Simulation summary

compound  space group  functional  V/N [Å³ per atom]  experiment
ZnCd₃Sn₂O₈  Pm, #6  DFT (PBEsol)  12.2  -
ordered Ta₀.₅Nb₀.₅C  P-6m2, #187  DFT-LDA  11.1  -
K₃Ag₆NbP₂S₁₂  I222, #23  DFT (PBE)  24.2  -
rock-salt YN  Fm-3m  DFT (PBE)  14.7  volume = 14.50 Å³/atom (diffraction)
Li₃In  Fm-3m, #225  DFT (PBE)  18.3  -
CoPt3Si4  Pm  DFT (r2SCAN)  14.1  -
ordered Al₀.₅Ga₀.₅P  P-4m2, #115  SCAN  20.5  -
ordered Mg₀.₇₅Zn₀.₂₅O  P4/mmm, #123  rigid-ion Morse (force field)  9.4  -
Al3GaP2As2  Pm  DFT (PBEsol)  21.6  -
hexagonal close-packed Ru  -  EAM (force field)  13.6  volume = 13.57 Å³/atom (diffraction)
Ba₂RuSnO₆  Fm-3m, #225  MACE-MPA-0 (machine-learned potential)  14.2  -
Mg2Sn3O8  C2/m  PET-OMAD-S+D3(BJ) (machine-learned potential)  12.2  -
HfSi₃O₈  Immm, #71  DFT (PBEsol)  9.2  -
HfVN₂  P-6m2, #187  MACE-MPA-0 (machine-learned potential)  10.2  -
ordered AlAs₀.₅P₀.₅  P3m1, #156  DFT (PBEsol)  21.6  -
ZrTiNiSi3  Amm2  DFT (PBEsol)  14.8  -